Computed values

| Formula | Symmetry | System | Theory | Remark | Result | observed |
|---|---|---|---|---|---|---|
| δ1-MoN | - | - | MACE-MPA-0 (machine-learned potential) | - | enthalpy of formation -0.39 eV per atom | MoN (phase not stated): formation enthalpy -70 kJ/mol |
| rhombohedral GeSi3 | R3m, no. 160 | +1.5% biaxial strain in the (0001) plane | Tersoff (force field) | - | lowest optical-branch frequency at the BZ center (negative for an imaginary mode) 140.6 cm⁻¹ | - |
| orthorhombic Ti3CN2 | Immm, no. 71 | -2.4% biaxial strain in the (001) plane, other dimensions held | PET-OMAD-S (machine-learned potential) | - | total energy per atom referenced to zero strain 24.25 meV/atom; mean in-plane normal stress in the tension-positive convention -17.87 GPa | - |
| Ti2N2FBr | - | sheet, +0.5% biaxial strain in its plane | RPBE | doubtful | EA 5.71 eV | - |
| orthorhombic NiZnN2Cl2 | Amm2, no. 38 | - | rev-vdW-DF2 | - | cell volume per atom 15.2 Å³ per atom | - |
| trigonal AlBN2 | P3m1, no. 156 | -1.6% biaxial strain in the (0001) plane | DFT-PBEsol | - | cell parameter a 2.806 angstrom; c 4.696 angstrom; density 3.414 g/cm3; avg. NN distance rNN 1.632 angstrom; shortest Al–X distance (X in the first shell) 1.788 angstrom; maximum distance from Al to its first-shell neighbors 1.890 angstrom | - |
| trigonal SnO2 | P3221, no. 154 | - | LAK | - | computed direct gap Eg,dir 2.426 eV | SnO2 (rutile, P42/mnm): band gap 3.59 eV (direct forbidden) |
| orthorhombic La2SiGe | Pmn21, no. 31 | - | DFT (LDA) | - | cell volume per atom 24.8 Å³ per atom | - |
| rhombohedral In2B3N3As2 | R3m, no. 160 | at 6 GPa | rVV10 | doubtful | near-Fermi-level density of states (DOS, window half-width ≈ 0.2 eV) 0.176 states/eV per atom | - |
| AlSb | F-43m | on the lattice of GaSb | revPBE+D3(BJ) | doubtful | effective mass of electrons 0.17 m_0 | unstrained AlSb (F-43m): electron mass 0.3 m_e (approximate) |
| WSSe | R3m | +0.75% biaxial strain in the (0001) plane | GFN1-xTB (tight binding) | - | computed direct gap Eg,dir 2.021 eV | WSSe (alloy, P63/mmc): optical gap 1.77 eV (1 layer, micro-photoluminescence peak) |
| trigonal Mg2ZnO3 | P-3m1, no. 164 | -0.5% biaxial strain in the (11-20) plane | DFT-PBEsol | - | out-of-plane strain ε⊥ for the (11-20) orientation 0.301 % | - |
| trigonal In2Ag4Cl5Br | P3m1, no. 156 | +2% biaxial strain in the (10-10) plane, other dimensions held | SevenNet-0 (machine-learned potential) | - | total energy per atom referenced to zero strain 3.422 meV/atom; mean in-plane normal stress in the tension-positive convention 0.778 GPa | - |
| Cu | Fm-3m | - | DFT-PBE | - | bulk elastic modulus 140 GPa | bulk modulus 140 GPa (cold-drawn) |
| SrFe2HfO6 | R32 | - | WC | not the ground state | magnetic moment 0.67 μB/atom | - |
| orthorhombic Zn2Hg2S3Se | Pmm2, no. 25 | +1.6% uniaxial strain along [100], other dimensions held | DFT-PBE | - | computed band-gap energy 0.21 eV | - |
| orthorhombic Sn2SiGeO8 | Pmmm, no. 47 | - | DFT-PBEsol | - | directionally averaged hole effective mass (harmonic mean) 1.685 m_0 | - |
| hexagonal AlN | P63/mmc, no. 194 | - | GW (G₀W₀@LDA) | - | computed direct gap Eg,dir 7.003 eV | AlN (F-43m): smallest direct gap 5.93 eV (film, spectroscopic ellipsometry) |
| trigonal ZrTa5C6 | P-3m1, no. 164 | - | DFT-r2SCAN | - | enthalpy of formation -0.80 eV per atom | - |
| orthorhombic NiSi | Pnma, no. 62 | on the lattice of PtSi | DFT-PBE | - | near-Fermi-level density of states (DOS, window half-width ≈ 0.4 eV) 0.388 states/eV per atom | - |
| rhombohedral Zn2SnGeO6 | R3, no. 146 | +3% biaxial strain in the (10-10) plane, other dimensions held | rigid-ion Morse (force field) | - | total energy per atom referenced to zero strain 26.10 meV/atom; mean in-plane normal stress in the tension-positive convention 12.65 GPa | - |
| trigonal W3MoS7Se | P3m1, no. 156 | +1% biaxial strain in the (0001) plane | GFN1-xTB (tight binding) | - | total energy per atom referenced to zero strain 2.352 meV/atom; mean in-plane normal stress in the tension-positive convention 2.136 GPa | - |
| hexagonal TlGaSSe | P-6m2, no. 187 | - | rVV10 | - | enthalpy of formation -0.35 eV per atom | - |
| trigonal MgGe2ZrO5 | P3m1, no. 156 | -0.75% biaxial strain in the (0001) plane | DFT (LDA) | - | effective mass of electrons 0.70 m_0 | - |